Computed values

Crystal & Symmetry & Case & Functional & Remark & Theoretical band gap [eV] & lab value \\
\hline
Ga2Te5 & I4/m & +0.75% uniaxial strain along [100] & HSE12 & - & 1.86 & Ga2Te5 (I4/m): smallest direct gap = 1.36 eV (film, optical absorption corrected for scattering) \\
LaK₂RbCl₆ & R3, no. 146 & [0001] axis strained uniaxially by +3% & HSE06 hybrid DFT & - & 6.65 & - \\
TaIrSn & F$\bar{4}$3m & - & HSE06 hybrid DFT & - & 1.61 & optical gap = 2.4 eV (diffuse reflectance) \\
BCl$_3$ (trichloroborane) & P6$_3$/m & under an applied pressure of 3 GPa & rVV10 & - & 4.00 & - \\
MgHg$_3$ZnTe$_5$ & R3m & ε_[11$\bar{2}$0] = -1.2%, uniaxial & mTASK & - & 0.42 & - \\
Zn2SnO4 & I-42m & - & GGA-PBEsol & - & 1.04 & - \\
RbPBr6 & C2/m & - & MS1 & - & 1.06 & - \\
PbCu$_2$O$_2$ & I4$_1$/amd & - & TM & - & 0.69 & PbCu2O2 (C2/c): band gap = 1.7 eV (powder, optical measurement) \\
Bi$_4$S$_4$I$_3$Cl & P3m1 & - & rVV10 & - & 1.55 & - \\
HfO$_2$ (hafnia) & Pmn2$_1$ & - & GW (G0W0 from LDA) & - & 5.61 & HfO2 (phase not stated): band gap = 5.8 eV \\
CsTlSiCl$_5$Br & Imm2 & with the lattice vectors of CsTlGeCl$_5$Br & GGA-PBEsol & - & 2.71 & - \\
Sr2BeP2 & Cmc21 & - & HSE06 hybrid DFT & doubtful & 0.26 & - \\
Ba$_3$Sc$_2$ZrSO$_8$ & C2/m & - & MS-PBEl & - & 0.00 & - \\
rock-salt aluminum nitride & - & - & vdW-DF3-opt2 & - & 4.80 & AlN (phase not stated): band gap = 6.2 eV (298 K, second group's measurement, ±0.1 eV, optical absorption) \\
ZrPt$_3$S$_3$Se$_5$ & Pm & - & rVV10 & doubtful: the gap is so narrow that the bands may be crossed or inverted & 0.03 & - \\
In$_3$As$_2$N & Cmc2$_1$ & - & HSE06 hybrid DFT & - & 0.41 & - \\